- Li₅Pd (space group P-62m): PET-MAD-S 1.6 (machine-learned potential) (remark: without LO-TO splitting) highest-frequency Γ mode without LO–TO splitting 431 1/cm
- rock-salt ZnO (space group Fm-3m), +0.5% uniaxial strain along [001]: HSE06 (remark: without LO-TO splitting) highest-frequency Γ mode without LO–TO splitting 242 1/cm; vs experiment: unstrained ZnO (P63mc): highest zone-centre phonon = 551.7 cm⁻¹ (single crystal, 10 K, inelastic neutron scattering)
- MgZrZn (space group P4/nmm): PBEsol (remark: without LO-TO splitting) highest-frequency Γ mode without LO–TO splitting 239 1/cm
- LiInCu4 (space group F-43m): HSE06 (remark: without LO-TO splitting) highest-frequency Γ mode without LO–TO splitting 292 1/cm
- Ce₂N₂Se (space group P-3m1), ε_biax = -2% in the (0001) plane: PBEsol (remark: without LO-TO splitting) highest-frequency Γ mode without LO–TO splitting 445 1/cm
- Tl₃BiTe₄ (space group I4/mmm): r2SCAN (remark: without LO-TO splitting) highest-frequency Γ mode without LO–TO splitting 98 1/cm
- AlB2-type NbB₂, +1.6% biaxial (10-10) strain at constant perpendicular cell length: r2SCAN (remark: without LO-TO splitting) highest-frequency Γ mode without LO–TO splitting 784 1/cm
- LaLuO₃ (space group P-6m2): PBEsol (remark: without LO-TO splitting) highest-frequency Γ mode without LO–TO splitting 624 1/cm
- Ga2AlSb3 (space group P3m1): MACE-MPA-0 (machine-learned potential) (remark: without LO-TO splitting) highest-frequency Γ mode without LO–TO splitting 286 1/cm
- ScCo₃B₂ (space group P6/mmm): HSE06 (remark: without LO-TO splitting) highest-frequency Γ mode without LO–TO splitting 658 1/cm
- CaAu₂Si₂ (space group I4/mmm): HISS (remark: without LO-TO splitting) highest-frequency Γ mode without LO–TO splitting 466 1/cm
- MoSi2 (space group P4/mmm), on the lattice of FeSi2: SevenNet-l3i5 (machine-learned potential) (remark: without LO-TO splitting) highest-frequency Γ mode without LO–TO splitting 695 1/cm; vs experiment: unstrained MoSi2 (I4/mmm): highest zone-centre phonon = 440 cm⁻¹ (Raman scattering)
- V₃B₄ (space group Immm): PBEsol (remark: without LO-TO splitting) highest-frequency Γ mode without LO–TO splitting 921 1/cm
- BaRuIn₃ (space group Pm-3m): SOGGA (remark: without LO-TO splitting) highest-frequency Γ mode without LO–TO splitting 268 1/cm
- CsRbHCl (space group R3m), +1.6% biaxial (0001) strain at constant perpendicular cell length: r2SCAN (remark: without LO-TO splitting) highest-frequency Γ mode without LO–TO splitting 534 1/cm
- AgPO₃ (space group C2/m): PBEsol (remark: without LO-TO splitting) highest-frequency Γ mode without LO–TO splitting 868 1/cm